Simulation summary

W₂Ta₃ [C2/m, no. 12], same cell size and shape as Nb₂Ta₃
functional: r2SCAN
lowest q = 0 optical phonon frequency ν_opt (minus sign if imaginary): 97.14 cm-1

Ca₄AsS₂Cl [I4/mmm, no. 139]
functional: PET-MAD-S 1.6 (machine-learned potential)
lowest q = 0 optical phonon frequency ν_opt (minus sign if imaginary): 101.6 cm-1
directionally averaged lattice thermal conductivity κL at 300 K: 7.583 W m⁻¹ K⁻¹
lattice thermal conductivity κ⊥ (normal to c) at 300 K: 8.830 W m⁻¹ K⁻¹
lattice contribution to the c-axis thermal conductivity at 300 K: 5.090 W m⁻¹ K⁻¹
isotropic average of the lattice thermal conductivity tensor at 300 K in the absence of isotopic disorder: 7.712 W m⁻¹ K⁻¹

InAsO₄ [I4₁/a, no. 88], same cell size and shape as BiAsO₄
functional: PBEsol
lowest q = 0 optical phonon frequency ν_opt (minus sign if imaginary): -36.15 cm-1

ordered In₀.₅Al₀.₅P [P4̄m2, no. 115]
functional: r2SCAN
lowest q = 0 optical phonon frequency ν_opt (minus sign if imaginary): 63.81 cm-1
mean high-frequency relative permittivity: 8.343
long-wavelength index of refraction (isotropic average): 2.888
observed: In0.5Al0.5P (alloy, F-43m): refractive index 2.9251 (film, at 1735.21 nm, spectroscopic ellipsometry at 1.735 µm)

L12 TiIr3 [Pm-3m], at 20 GPa
functional: CHGNet 0.3.0 (machine-learned potential)
lowest q = 0 optical phonon frequency ν_opt (minus sign if imaginary): 75.07 cm-1

GeNb₃C₃Sn [Pmm2, no. 25], (001) biaxial strain, ε = +1.5%
functional: rVV10
lowest q = 0 optical phonon frequency ν_opt (minus sign if imaginary): 39.60 cm-1

Pb2Sn2S3Se [R-3m]
functional: MACE-MPA-0 (machine-learned potential)
lowest q = 0 optical phonon frequency ν_opt (minus sign if imaginary): 13.29 cm-1

ScCuSi [P63/mmc]
functional: PBEsol
lowest q = 0 optical phonon frequency ν_opt (minus sign if imaginary): -165.5 cm-1